First-principles data

DFT-r2SCAN predicts that InTaF3 (P-3) has an E_form of -2.41 eV per atom.
DFT-r2SCAN predicts that Fe4C (Cmmm) has a ρ_calc of 7.36 g cm⁻³, an E_hull (compound itself excluded from the hull) of 145 meV per atom, an E_coh per atom of 5.11 eV per atom and a N(EF) of 0.40 per eV per atom.
r2SCAN+U predicts that NiVCl6 (R3) (remark: the magnetic order is undecided) has a largest atom-resolved magnetic moment of 1.66 μB, a magnetization of 0.06 T and an energy change from FM to the most stable non-FM ordering of -8 meV per magnetic atom.
DFT-r2SCAN gives the (100) TcRu3 surface (Pmma) a surface energy γ of 2.72 J/m2.
DFT-r2SCAN gives Ca3Ga3As4 (C2/m) an E_form of -0.91 eV per atom.
DFT-r2SCAN gives KMnAs (P4/nmm) a largest atom-resolved magnetic moment of 4.09 μB, a magnetization of 0.00 T and an energy change from FM to the most stable non-FM ordering of -369.6 meV per magnetic atom. In experiments on KMnAs (P4/nmm), the ordered moment is 4.03 μB (for Mn, at 14 K, by neutron diffraction).
DFT-r2SCAN gives witherite (barium carbonate) (Pnma) a calculated smallest valence-to-conduction band separation at the same k-point of 5.33 eV.
DFT-HSE06 predicts that VBO4 (I-4) has an E_form of -2.42 eV per atom.